crystal & symmetry & case & theory & remark & result & measured \\
\hline
Zn$_{2}$GeO$_{4}$ & #148 & Cu dopant on a Zn site (site 1 of 2), sublattice concentration 1/12 & HSE & - & computed largest energy gap near the Fermi level 3.529 eV; computed HOMO-LUMO gap 3.529 eV; total magnetic moment per cell 1 μ_B; largest on-site spin moment 0.789 μ_B & undoped Zn2GeO4 (R-3): band gap 4.68 eV \\
TiBi$_{2}$ & #70 & (100) facet, 4.3 Å slab & rev-vdW-DF2 & doubtful & DOS near E$_{F}$ (about ±0.2 eV) 0.790 states/eV per atom & - \\
Cu$_{2}$InAlTe$_{4}$ & #121 & (100) facet, 6.1 Å slab & HSE & - & surface energy σ 0.46 J m-2 & - \\
Ga$_{2}$AlN$_{3}$ & #20 & neutral Ga antisite on the Al site, 48 atoms per supercell & GW (G₀W₀@r2SCAN) & - & computed largest energy gap near the Fermi level 3.773 eV; computed HOMO-LUMO gap 3.773 eV & Ga2AlN3 (alloy, P63mc): band gap 4.09 eV (film, photoluminescence peak) \\
TaSnSe4 & C2/m & - & r2SCAN+D3(BJ) & - & cell volume per atom 25.0 Å^3/atom & - \\
Pt$_{3}$In$_{2}$ & #194 & Ga dopant on a Pt site, sublattice concentration 1/24 & GGA-PBEsol & - & DOS near E$_{F}$ (about ±0.4 eV) 0.265 states/eV per atom & - \\
Zr$_{10}$AlSnSb$_{4}$ & #97 & - & r²SCAN & - & DOS near E$_{F}$ (about ±0.4 eV) 0.680 states/eV per atom & - \\
Au2Sn3 & R-3c & (10-11) surface, 11.7 Å film & LDA & - & DOS near E$_{F}$ (about ±0.2 eV) 0.467 states/eV per atom & - \\
Sc$_{4}$S$_{5}$Se & #12 & (010) facet, 7.4 Å slab & GGA-PBEsol & - & VBM depth below vacuum 6.03 eV & - \\
BaCa & R-3m & neutral N interstitial, 32-atom cell, Ca-rich & HSE & doubtful: it includes the strain energy of another functional's geometry & E$_{form}$ -1.45 eV & - \\
Bi$_{3}$Sb$_{3}$S$_{2}$Te$_{7}$ & #1 & - & rVV10 & - & directionally averaged hole effective mass (harmonic mean) 0.216 m0 & - \\
Pt4Ni3 & R3 & neutral Pt-on-Ni antisite, 28-atom cell & N12 & - & DOS near E$_{F}$ (about ±0.4 eV) 1.518 states/eV per atom; spin polarization near the Fermi level -34.05 %; total magnetic moment per cell 12.42 μ_B; largest on-site spin moment 0.682 μ_B & - \\